1. monoclinic AgY4Na3Se4S4 [Cm, #8]: r2SCAN magnetic moment 0.00 μB per atom
2. monoclinic W2IrScY2O12 [P2_1, #4]: r2SCAN volume per atom 12.0 Å^3/atom
3. cubic Zr4BN3 [Pm-3m, #221]: r2SCAN density ρ 6.87 g/cm^3, energy above the convex hull of competing phases 21 meV per atom, atomisation energy per atom 7.08 eV atom⁻¹, DOS(EF) 0.30 per eV per atom
4. orthorhombic La3CBi [Pnma, #62]: r2SCAN density ρ 7.39 g/cm^3, energy above the convex hull of competing phases 6 meV per atom, atomisation energy per atom 5.00 eV atom⁻¹, DOS(EF) 0.35 per eV per atom
5. In2Se3 [P31m]: r2SCAN+rVV10 bulk elastic modulus 39 GPa [experiment: In2Se3 (beta' (monoclinic, layered), C2/m): bulk modulus 41.7 GPa (powder, synchrotron XRD in diamond anvil cell)]
6. cubic PtCaTe [F-43m, #216]: r2SCAN volume per atom 24.4 Å^3/atom
7. monoclinic Pt8Na (111) [C2/m, #12]: r2SCAN work function φ 4.82 eV
8. Ba5Ga2 [Ibam], (211) surface: RPBE (remark: relaxed again to an a axis 7% longer than its try's) DFT (RPBE) adsorption energy for N* -1.05 eV
9. triclinic RhCu8La7O16 [P-1, #2]: r2SCANh computed band gap Eg 1.85 eV
10. hexagonal CuYCaAs2 [P6_3mc, #186]: r2SCAN magnetic moment 0.00 μB per atom
11. orthorhombic CdTe [Pnnm, #58]: HSE06 computed minimum direct band gap 1.61 eV [experiment: CdTe (sphalerite, F-43m): band gap 1.5 eV (at Γ)]
12. cubic Ga5Sc3O12 [Ia-3d, #230]: r2SCAN volume per atom 10.7 Å^3/atom